DFT results

wurtzite AlN (P63mc), +1.2% uniaxial strain along [0001]; DFT-PBEsol; mean atomic volume 10.5 Å^3/atom [measured: unstrained AlN (P63mc): volume = 10.43 Å³/atom (diffraction)]
Ba₈Bi₂AsP (Amm2); MACE-MPA-0 (machine-learned potential); mean atomic volume 41.5 Å^3/atom
KNa₃GdPb₆ (P6₃/mmc); PBE+U; mean atomic volume 33.0 Å^3/atom
CaMgCl₄ (C2/m), uniaxial strain ε = +1% along [010]; PBE+D3; mean atomic volume 25.4 Å^3/atom